Calculated properties

formula & space group & case & measured & method & result \\
\hline
Ti3Cu4Al2 & P63/mcm & - & - & r²SCAN & maximum local magnetic moment 1.02 Bohr magnetons; magnetisation μ$_{0M}$ 0.39 T; abs(P(E$_{F}$)) 9 %; energy gain of the FM state over the most stable alternative spin configuration 26 meV per magnetic atom \\
BaPRbS$_{4}$ & Pnma, #62 & - & - & r²SCAN & modulus of rigidity (G) 9 GPa; E-modulus 24 GPa \\
BiSb3Te6 & R3m & - & BiSb3Te6 (alloy, R-3m): band gap 0.17 eV (FTIR absorption edge) & HSE & theoretical E$_{g}$ (direct) 0.54 eV; theoretical band gap including spin-orbit coupling 0.12 eV \\
CaGa$_{2}$P$_{2}$ & P6$_{3}$/mmc, #194 & V$_\text{Ga}$ (q = 0) defect & - & r²SCAN & net magnetic moment of the vacancy supercell relative to the pristine supercell 0.00 Bohr magnetons \\
As$_{2}$CaCuO$_{7}$ & P2$_{1}$/c, #14 & - & volume 12.97 Å³/atom (diffraction) & r²SCAN & volume 12.8 A^3/atom \\
Gd$_{2}$RhSi$_{3}$ & P6/mmm, #191 & - & - & r²SCAN & modulus of rigidity (G) 69 GPa; E-modulus 170 GPa \\
NiNb$_{2}$O$_{6}$ (nickel(II) niobate) & P4$_{2}$/mnm, #136 & - & - & HSE & E$_{form}$ -2.48 eV/atom \\
DyPt2In & P63/mmc & - & - & r²SCAN & modulus of rigidity (G) 41 GPa; E-modulus 113 GPa \\